δ-WN (#187), +1% biaxial strain in the (10-10) plane by HSE06 -> volume 10.2 Å³/atom [experiment: unstrained WN (P-6m2): volume 10.23 Å³/atom (diffraction)]
Mg2Sc2Ni (#139), +2% biaxial strain in the (001) plane, other dimensions held by r2SCAN -> average distance from each atom to its closest neighbor 2.908 Å, smallest first-neighbour distance of nickel 2.752 Å, distance from nickel to the furthest atom in its first coordination sphere 2.752 Å
TlGa3O4Cl4 (#42) by SCAN+rVV10 -> volume 17.1 Å³/atom
ScInN2 (#59), at 4 GPa by HSE06 -> computed minimum direct energy gap 3.224 eV
Na4Br2IClF4 (Amm2) by r2SCAN -> CBM effective mass 2.50 m0
BaSe2Te (#9) by LDA (remark: doubtful: it relaxed to a cell whose proportions differ from the given one's by over 8%) -> CBM effective mass 0.52 m0
Ta2Rh (#140) by PBEsol -> incompressibility 242 GPa
ZnCdSe2 (Pmc21) by r2SCAN -> lowest q = 0 optical phonon frequency ν_opt (minus sign if imaginary) 37.23 cm^-1